formula, symmetry, case, functional, cell volume per atom [A^3/atom], observed
NiAs-type MgTe, "P6_3/mmc, no. 194", -1% uniaxial deformation along [1-100], r2SCAN, 26, unstrained MgTe (P63mc): volume 33.00 Å³/atom (diffraction)
monoclinic Nb2Ta9, "C2/m, no. 12", -, r2SCAN, 18, -
TaPtSi, Cmcm, -, PET-OMat-S (machine-learned potential), 15, -
SnMoSe4, C2/m, -, rev-vdW-DF2, 24, -
Ru2BiO6, P-31m, +2% biaxial strain in the (0001) plane, SevenNet-0 (machine-learned potential), 13, -
Cd2Zn2SeTe3, Fmm2, -, PBEsol, 29, -
Nb2Sn3Te10, C2/m, -, rVV10, 32, -
monoclinic AsLa3S3, "P2_1/m, no. 11", -, PBEsol, 28, -
C6F8O4, P-1, at 3 GPa, HSE06+D3, 11, -
perovskite LaNiO3, "R-3c, no. 167", under biaxial strain of -1.5% in the (0001) plane, PBEsol, 11, unstrained LaNiO3 (R-3c): volume 11.25 Å³/atom (diffraction)
triclinic Cl7InSe, "P1, no. 1", -, rev-vdW-DF2, 28, -
monoclinic C18H12, "C2/c, no. 15", pressurized to 1 GPa, HSE06+D3, 9, "C18H12 (C2/c) at ambient pressure: volume 9.49 Å³/atom (125 K, diffraction)"
monoclinic C5H5Cl3Ti, "P2_1/m, no. 11", pressurized to 0.5 GPa, PET-OMat-S+D3(BJ) (machine-learned potential), 13, "C5H5Cl3Ti (P21/m) at ambient pressure: volume 14.71 Å³/atom (296 K, diffraction)"
CaRh3Ge2, P6/mmm, -3% uniaxial strain along [0001], PBEsol, 17, -
trigonal Ba3CaRu2Se9, "P-3m1, no. 164", -, LDA, 26, -
triclinic C18H24N2O4, "P-1, no. 2", -, rVV10, 8, "volume 9.02 Å³/atom (93 K, diffraction)"